Simulation summary

crystal & space group & case & functional & remark & result & experimental value \\
\hline
In$_{2}$Ga$_{5}$P$_{2}$As$_{5}$ & Imm2 & neutral P antisite on the In site (next to 4 As), simulation box of 28 atoms & hybrid DFT (HSE06) & - & calculated widest DOS gap near the Fermi level E$_{F}$ 0.696 eV; calculated E$_{LUMO}$ − E$_{HOMO}$ 0.696 eV & - \\
InAsS$_{3}$ & Pnma & Sb atom occupying an As lattice site, 1 in every 8 substituted & r2SCAN+D4 & - & calculated widest DOS gap near the Fermi level E$_{F}$ 1.062 eV; calculated E$_{LUMO}$ − E$_{HOMO}$ 1.062 eV & - \\
Mg$_{2}$SiO$_{4}$ & Cmc2$_{1}$ & - & DD-r2SCANH & - & calculated widest DOS gap near the Fermi level E$_{F}$ 8.727 eV; calculated E$_{LUMO}$ − E$_{HOMO}$ 8.727 eV & Mg2SiO4 (forsterite, Pnma): band gap 8.4 eV (single crystal) \\
ordered Sn$_{0.75}$Ge$_{0.25}$S$_{0.75}$Se$_{1.25}$ & P3m1 & neutral Sn antisite on the S site (site 1 of 3), simulation box of 48 atoms & hybrid DFT (HSE06) & - & calculated widest DOS gap near the Fermi level E$_{F}$ 0.244 eV; calculated E$_{LUMO}$ − E$_{HOMO}$ 0.000 eV & - \\
Al$_{2}$WO$_{6}$ (aluminum tungsten oxide) & P4$_{2}$/mnm & Ta atom occupying a W lattice site, 1 in every 4 substituted & hybrid DFT (HSE06) & doubtful: a missing or small moment may come from starting with too little spin, or none & calculated widest DOS gap near the Fermi level E$_{F}$ 2.896 eV; calculated E$_{LUMO}$ − E$_{HOMO}$ 0.000 eV & - \\
Be$_{2}$Cu$_{4}$Sn$_{2}$PS$_{7}$ & Cm & dopants on mutually distant sites & hybrid DFT (HSE06) & - & calculated widest DOS gap near the Fermi level E$_{F}$ 0.752 eV; calculated E$_{LUMO}$ − E$_{HOMO}$ 0.000 eV & - \\
ordered Cs$_{0.5}$Na$_{0.5}$MgSb & P4mm & - & hybrid DFT (HSE06) & - & calculated widest DOS gap near the Fermi level E$_{F}$ 1.397 eV; calculated E$_{LUMO}$ − E$_{HOMO}$ 1.397 eV & - \\
cristobalite-type GeO$_{2}$ & P4$_{1}$2$_{1}$2 & P atom occupying an O lattice site, 1 in every 16 substituted & DFT (PBEsol) & - & calculated widest DOS gap near the Fermi level E$_{F}$ 0.999 eV; calculated E$_{LUMO}$ − E$_{HOMO}$ 0.999 eV & undoped GeO2 (rutile, P42/mnm): band gap 4.68 eV \\
SrCa3Hf4O12 & Pm & P substituting for O (site 4 of 8), 1 in 24 & DSH & doubtful & calculated widest DOS gap near the Fermi level E$_{F}$ 2.696 eV & - \\
ZrBrCl & - & 2D form & hybrid DFT (HSE06) & - & calculated widest DOS gap near the Fermi level E$_{F}$ 1.494 eV; calculated E$_{LUMO}$ − E$_{HOMO}$ 1.494 eV & - \\
Cd$_{6}$HgSe$_{3}$Te$_{4}$ & Imm2 & - & hybrid DFT (HSE06) & - & calculated widest DOS gap near the Fermi level E$_{F}$ 1.043 eV; calculated E$_{LUMO}$ − E$_{HOMO}$ 1.043 eV & - \\
SnGe3Te4 & Pm & Cu substituting for Ge (site 2 of 3), 1 in 12 & DFT (LDA) & - & calculated widest DOS gap near the Fermi level E$_{F}$ 0.247 eV; calculated E$_{LUMO}$ − E$_{HOMO}$ 0.000 eV & - \\
SnPtS$_{3}$Se & C2/m & neutral Pt antisite on the Sn site (next to 4 S and 2 Se), simulation box of 48 atoms & evGW0@r2SCAN & - & calculated widest DOS gap near the Fermi level E$_{F}$ 1.737 eV; calculated E$_{LUMO}$ − E$_{HOMO}$ 1.737 eV & - \\
β-MgMoO$_{4}$ & C2/m & - & HISS & - & calculated widest DOS gap near the Fermi level E$_{F}$ 6.233 eV; calculated E$_{LUMO}$ − E$_{HOMO}$ 6.233 eV & band gap 4.97 eV (single crystal, optical absorption edge) \\
K$_{2}$HF & P4/mmm & Ba atom occupying a K lattice site (next to 4 F and 2 H), 1 in every 16 substituted & DFT (LDA) & doubtful: the moment doesn't fit the electron count, so bands are partly filled on this k-mesh & calculated widest DOS gap near the Fermi level E$_{F}$ 3.239 eV; calculated E$_{LUMO}$ − E$_{HOMO}$ 0.000 eV & - \\
Si$_{9}$C & I$\bar{4}$ & - & GFN1-xTB (tight binding) & - & calculated widest DOS gap near the Fermi level E$_{F}$ 0.864 eV; calculated E$_{LUMO}$ − E$_{HOMO}$ 0.864 eV & - \\
K2PbZrSe4 & P2/m & Sr substituting for K (site 1 of 2), 1 in 8 & hybrid DFT (HSE06) & doubtful: the k-mesh, or the interpolation on it, may be too coarse & calculated widest DOS gap near the Fermi level E$_{F}$ 0.873 eV & - \\
orthorhombic CdP$_{2}$ & - & - & RS-DDH & - & calculated widest DOS gap near the Fermi level E$_{F}$ 2.120 eV; calculated E$_{LUMO}$ − E$_{HOMO}$ 2.120 eV & CdP2 (phase not stated): band gap 1.93 eV (approximate) \\
double perovskite Sr$_{2}$AlNbO$_{6}$ & - & Be atom occupying an Al lattice site, 1 in every 4 substituted & DFT (PBEsol) & - & calculated widest DOS gap near the Fermi level E$_{F}$ 3.105 eV; calculated E$_{LUMO}$ − E$_{HOMO}$ 0.000 eV & - \\
ordered Mg$_{0.75}$Cd$_{0.25}$Se & P$\bar{4}$3m & As atom occupying a Se lattice site, 1 in every 16 substituted & hybrid DFT (HSE06) & - & calculated widest DOS gap near the Fermi level E$_{F}$ 2.152 eV & - \\
cubic La2O3 & Ia-3 & Sr substituting for La (site 1 of 2), 1 in 16 & DFT (LDA) & - & calculated widest DOS gap near the Fermi level E$_{F}$ 3.349 eV; calculated E$_{LUMO}$ − E$_{HOMO}$ 0.000 eV & La2O3 (C-form, Ia-3): optical gap 5.6 eV (film, onset of strong absorption, UV absorption edge) \\
ZrPbO4 & C2/c & - & hybrid DFT (HSE06) & - & calculated widest DOS gap near the Fermi level E$_{F}$ 2.993 eV; calculated E$_{LUMO}$ − E$_{HOMO}$ 2.993 eV & - \\
tetragonal zircon BiVO4 & I41/amd & As substituting for V, 1 in 6 & DD-PBE0 & - & calculated widest DOS gap near the Fermi level E$_{F}$ 4.050 eV; calculated E$_{LUMO}$ − E$_{HOMO}$ 4.050 eV & - \\
LiH$_{2}$N & - & Ni atom occupying a Li lattice site in a sheet, 25% Ni doping & DFT (PBEsol) & doubtful & calculated widest DOS gap near the Fermi level E$_{F}$ 1.716 eV & - \\